Computed values

1. tetragonal MgMnPd2Te2 (P-4m2): DFT-r2SCAN bulk modulus B 86 GPa
2. Mg(ClO4)2 (I-4m2), compare: mixture: DFT-PBE equilibrium volume V_0 (GGA-PBE) 12.71 A^3/atom, formation energy ΔE_f at the Perdew–Burke–Ernzerhof level -0.331 eV/atom; vs measured: Mg(ClO4)2 (P21/c): formation enthalpy = -135.97 kcal/mol, or -0.53602 eV/atom (298 K); Mg(ClO4)2 (P21/c): volume = 12.82 Å³/atom (296 K, diffraction)
3. cubic RbFeCl3 (I4_132): DFT-r2SCAN ΔH_f -1.49 eV/atom
4. trigonal PaPtGe (P3m1): DFT-r2SCAN E_hull (compound itself excluded from the hull) -140 meV per atom, DOS at E_F 0.71 per eV per atom
5. orthorhombic thulium tritelluride (Cmcm): DFT-PBE volume 31.3 A^3/atom; vs measured: volume = 28.79 Å³/atom (300 K, diffraction)
6. TiCl3 (C2/m), no spin: DFT-PBE theoretical energy band gap 0.27 eV
7. trigonal PoTe2 (P-3m1): vdW-DF-cx net spin moment 0.00 μ_B/atom
8. tetragonal IrTeI (P4_2/mmc): r2SCAN+rVV10 ΔH_f -0.19 eV/atom